At the DFT-HSE06 level, Ta₄GaTeSe₃S₄ in R3m, no. 160 shows an atomic volume of 22 Å3/atom.
At the rev-vdW-DF2 level, Ti₂SnS₆ in P3̄1m, no. 162 shows an atomic volume of 20 Å3/atom.
At the PET-OMat-S (machine-learned potential) level, MgMnBi₂S₄Br₂ in C2/m, no. 12 (remark: not the ground state) shows an atomic volume of 24 Å3/atom.
According to DFT-HSE06, GaAl4AsSb4 in Imm2 has an atomic volume of 28 Å3/atom.
According to MEAM (force field), Cr₅Fe₃ in Cmmm, no. 65 has an atomic volume of 12 Å3/atom.
According to DFT-PBEsol, Y₃Rh₂NiIn₃ in P6̄2m, no. 189 has an atomic volume of 20 Å3/atom.
According to DFT-PBEsol, ErVO4 in I41/a has an atomic volume of 11 Å3/atom. In experiments on ErVO4 (I41/amd), the volume is 13.17 Å³/atom (diffraction).
According to r2SCAN+rVV10, TiNiSnS₃ in P2₁/m, no. 11 has an atomic volume of 19 Å3/atom.